formula & symmetry & system & functional & theoretical E$_g$ [eV] & experiment \\
\hline
RhSm & Pm$\bar{3}$m, no. 221 & (110) surface plane, thickness t = 4.8 Å & DFT-HSE06 & 0.00 & - \\
SnTiO3 & P21/m & - & MS1 & 2.63 & SnTiO3 (R-3): band gap = 1.82 eV (powder, diffuse reflectance) \\
B$_4$P$_3$As & I$\bar{4}$2m, no. 121 & - & HLE16 & 1.80 & - \\
Zr2Sn & P4/nmm & (100) surface, 8.1 Å film & DFT-HSE06 & 0.00 & - \\
Cu$_2$Nb & - & (110) slab, around 10 Å thick, {100} surface in the parent cubic setting, substitutional Ag on the outermost Cu sites & mBEEF & 0.00 & - \\
PdPt$_5$Te$_{12}$ & C2/m, no. 12 & - & BEEF-vdW & 0.00 & - \\
Se$_8$Te$_3$O & C2, no. 5 & - & DFT-HSE06 & 0.95 & - \\
ordered TiTa$_{0.5}$Nb$_{0.5}$N$_2$ & I4/mmm, no. 139 & (100) surface plane, thickness t = 8.6 Å & DFT-r2SCAN & 0.00 & - \\
Ag$_2$CaTeSe$_4$ & Imma, no. 74 & (110) surface plane, thickness t = 5.7 Å & DFT (LDA) & 0.69 & - \\
NiSr$_2$F$_6$ & P$\bar{3}$m1, no. 164 & - & DFT-HSE06 & 6.48 & - \\
ordered In$_{0.5}$Ga$_{0.5}$Se & P3m1, no. 156 & - & r2SCAN+D3(BJ) & 0.90 & - \\
Ru$_7$Nb$_6$ & R$\bar{3}$m, no. 166 & (10$\bar{1}$1) surface plane, thickness t = 8.7 Å & DFT-HSE06 & 0.00 & - \\
Bi$_2$Sb$_4$Se$_4$Te$_5$ & Cm, no. 8 & two-dimensional (2D) nanosheet, 1 monolayer & rVV10 & 0.48 & - \\
V3P & I-4 & (110) surface, 13.1 Å film & DFT-HSE06 & 0.00 & - \\
Cu$_3$Ge & Pm$\bar{3}$m, no. 221 & (311) surface plane, thickness t = 5.5 Å & DFT-HSE06 & 0.00 & - \\
LiNaTe & P4/nmm, no. 129 & (100) surface plane, thickness t = 9.0 Å & evGW0@r2SCAN & 4.23 & - \\
Pb3SSeTe(100) surface & C2/m, no. 12 & slab thickness = 13.0 Å & DFT (LDA) & 0.62 & - \\
PdCo$_2$Fe$_2$ & I4/mmm, no. 139 & (101) surface plane, thickness t = 10.9 Å & optB88-vdW & 0.00 & - \\
MgHf2C & R3m & (11-20) surface, 4.9 Å film & HISS & 0.00 & - \\
WCaBaO$_3$F$_4$ & Cc, no. 9 & - & CAM-B3LYP & 8.12 & - \\
VRh8 & I4/mmm & (100) surface, 8.0 Å film & DFT-HSE06 & 0.00 & - \\
SrCa2Pd2 & P4/mbm & - & DFT-HSE06 & 0.00 & - \\
ZrAuInTe$_3$ & P2$_1$/m, no. 11 & (010) surface plane, thickness t = 4.1 Å & HISS & 1.92 & - \\
ScAgZn2 & Fm-3m & (110) surface, 4.5 Å film & DFT-HSE06 & 0.00 & - \\